DFT results

| formula | symmetry | system | functional | mean atomic volume [A^3/atom] | experiment |
|---|---|---|---|---|---|
| hexagonal AlN (aluminum nitride) | P63/mmc | NiAs-type input structure | RPBE | 8.7 | AlN (P63mc): volume = 10.43 Å³/atom (diffraction) |
| tetragonal TaSe4 | P4/mcc | - | SCAN | 22.6 | - |
| Pb2CuTeO6 | I4/m | - | SevenNet-0 (machine-learned potential) | 13.4 | - |
| tetragonal Cu2Ga3Al3 | P-4m2 | at p = 20 GPa | DFT (PBEsol) | 13.0 | - |
| cubic TaAgO3 | - | - | MACE-MPA-0 (machine-learned potential) | 13.7 | TaAgO3 (R3c): volume = 12.10 Å³/atom (diffraction) |
| cubic GeSiO4 | F-43m | - | SevenNet-0 (machine-learned potential) | 19.1 | - |
| L12 Ag3Au | Pm-3m | - | WC | 16.8 | - |
| tetragonal CdHg4Se5 | I-4m2 | - | DFT (PBEsol) | 28.9 | - |
| tetragonal Sr2TiHfO6 | P4/mmm | - | DFT (PBE) | 13.2 | - |
| InAlSb2 | Pmn21 | - | DFT (PBEsol) | 31.8 | - |
| hexagonal W6AlSiC4 | P-6m2 | - | PET-OMat-S (machine-learned potential) | 12.3 | - |
| tetragonal BaPtSi3 | I4mm | uniaxial strain ε = -0.5% along [001] | RPBE | 20.4 | - |
| trigonal Sn2Ge3Si3 | P3m1 | at p = 2 GPa | rev-vdW-DF2 | 24.3 | - |
| hexagonal Ga3NSe3 | P-62m | at p = 1.5 GPa | PET-OMat-S+D3(BJ) (machine-learned potential) | 24.8 | - |
| cubic TaZn2 | Fd-3m | - | DFT (PBEsol) | 14.4 | - |
| tetragonal HfTa2C3 | I4/mmm | uniaxial strain ε = +1.6% along [100] | MACE-MPA-0 (machine-learned potential) | 11.7 | - |
| orthorhombic TiTaGe4 | F222 | - | MACE-MPA-0 (machine-learned potential) | 16.1 | - |
| orthorhombic AuAsF4 | Cmmm | - | optB88-vdW | 16.7 | - |
| monoclinic YAlGa4N6 | Cm | - | DFT (PBE) | 12.5 | - |
| orthorhombic GeSiCSn | Pmn21 | uniaxial strain ε = -2% along [001] | DFT-LDA | 17.4 | - |
| PtNi3Si8 | P4/mmm | - | SevenNet-l3i5 (machine-learned potential) | 14.0 | - |
| tetragonal B2AsSb | P-4m2 | biaxial ε∥ = +2%, (001) plane | DFT-LDA | 15.9 | - |
| CSi6 | R3m | - | GFN1-xTB (tight binding) | 18.7 | - |
| hexagonal Zn7Mg | P-6m2 | - | DFT (PBEsol) | 14.7 | - |